Calculated properties

AM05 predicts that orthorhombic LaScO3 [Pnma] has a mean atomic volume of 13.1 Å³ per atom. Experiment gives it a volume of 13.31 Å³/atom (diffraction). HSE06+D3 gives KTP-type RbTiO5P a formation energy from the elements of -2.78 eV/atom. HSEsol predicts that L12 Pt3Fe [No. 221] has a formation energy from the elements of -0.43 eV/atom. When it is measured, the formation enthalpy is -82.78 kJ/mol (high-temperature direct synthesis calorimetry). r2SCANh gives Fe4O5 [No. 63] a calculated VBM–CBM gap of 0.00 eV. vdW-DF2 predicts that monoclinic NiP2 [No. 15] has a mean atomic volume of 16.6 Å³ per atom. Measurements on it find a volume of 14.59 Å³/atom (diffraction). r2SCAN+D4 predicts that geikielite (MgTiO3) [R-3] has a lattice parameter along the a axis of 5.043 angstrom and a unit-cell edge length c of 13.835 angstrom. Measurements on it find a = 5.056, c = 13.902 Å (geikielite, powder, 298 K, average of database entries). vdW-DF2 gives InCl3 [No. 12] a mean atomic volume of 28.9 Å³ per atom. vdW-DF2 gives B2 ScAg [Pm-3m] a formation energy from the elements of -0.29 eV/atom. Experimentally, it has a formation enthalpy of -52.5 kJ/mol. r2SCAN meta-GGA predicts that γ'-MoBi2O6 has a static dielectric constant ε0 of 29.7. optB86b-vdW gives TiRu2Ge [No. 225] a lattice parameter along the a axis of 6.044 angstrom. In experiments on it, a = 6.034 Å (polycrystal, 300 K, powder X-ray diffraction). PBE0 predicts that ZrLa2S5 [No. 62] has a calculated VBM–CBM gap of 2.54 eV. DFT (PBEsol) predicts that NiCeC2 [No. 38] has a lattice parameter along the a axis of 3.776 angstrom, a cell parameter along the b axis of 4.499 angstrom and a unit-cell edge length c of 5.907 angstrom. Experimentally, it has a = 3.875, b = 4.548, c = 6.16 Å (orthorhombic NiCeC2-type, 300 K, Amm2 setting, powder XRD, on the paper's own axes). BLYP predicts that IrSb3 [No. 204] has a formation energy from the elements of -0.26 eV/atom. In the lab, it shows a formation enthalpy of -182 kJ/mol (powder, high-temperature direct synthesis calorimetry). HSEsol gives beta-Ga2O3 [No. 12] a high-frequency relative permittivity of 3.59. Experimentally, it has an electronic permittivity of 3.57 (β). vdW-DF2 predicts that EuK2GeSe5 [No. 14] (remark: it relaxed far from the starting structure; in its own antiferromagnetic order) has a magnetization M of 0.00 μ_B/atom. revPBE+D3 predicts that FeErO3 [No. 62] has a lattice parameter along the a axis of 5.612 angstrom, a cell parameter along the b axis of 7.573 angstrom and a unit-cell edge length c of 5.216 angstrom. Experimentally, it has a = 5.252, b = 5.576, c = 7.579 Å (orthorhombic distorted perovskite, Pbnm setting, diffraction, on the paper's own axes). vdW-DF2 gives Ga2SrS4 [No. 70] a formation energy from the elements of -1.27 eV/atom. optB88-vdW predicts that Hg3AsS4Br [No. 186] has a mean atomic volume of 25.8 Å³ per atom. B3LYP gives In3Ru [No. 136] (r2SCAN-optimized structure) a calculated minimum direct band gap of 1.40 eV. HSE06+D3 predicts that AuI [No. 138] has a calculated minimum direct band gap of 2.79 eV. PBE0 gives tetragonal Na3SbS4 [No. 114] (remark: without LO-TO splitting) a maximum zone-center phonon frequency (no LO-TO splitting) of 403 cm-1. PBE+D3 predicts that SrB6 [No. 221] has a formation energy from the elements of -0.47 eV/atom. Experimentally, it has a formation enthalpy of -50.4 kcal/mol, or -0.312 eV/atom (298 K). rVV10 gives YSi2 [No. 191] a formation energy from the elements of -0.42 eV/atom. DFT (PBEsol) gives Pb2V2O11Se2 [No. 2] a mean atomic volume of 13.9 Å³ per atom. As measured, Pb2V2O11Se2 (P-1) has a volume of 14.04 Å³/atom (293 K, diffraction). DFT (PBE) predicts that L12 IrMn3 has a formation energy from the elements of -0.18 eV/atom. DFT (PBEsol) gives hexagonal LaBr3 [P63/m] a mean atomic volume of 30.2 Å³ per atom. Measurements on it find a volume of 30.98 Å³/atom (diffraction). r2SCAN+D4 gives matlockite-type SrClF a mean atomic volume of 19.6 Å³ per atom. In experiments on it, the volume is 19.74 Å³/atom (diffraction). optB86b-vdW gives Sn2Mn [No. 140] a mean atomic volume of 19.6 Å³ per atom. When it is measured, the volume is 20.13 Å³/atom (diffraction). revPBE gives scheelite-type WSrO4 an ω_max(Γ) with LO-TO splitting of 893 cm-1. r2SCAN+rVV10 gives W a bulk modulus B0 of 328 GPa. Experimentally, it has a bulk modulus of 323.2 GPa (300 K). B3LYP predicts that Ge (r2SCAN-optimized structure) has a calculated VBM–CBM gap of 0.77 eV. optB88-vdW gives MnCu6La4S10 [No. 2] a lattice parameter along the a axis of 6.591 angstrom, a cell parameter along the b axis of 7.335 angstrom, a unit-cell edge length c of 8.852 angstrom, a unit-cell parameter α of 83.42 deg, a β of 74.40 deg and a lattice angle γ of 89.82 deg.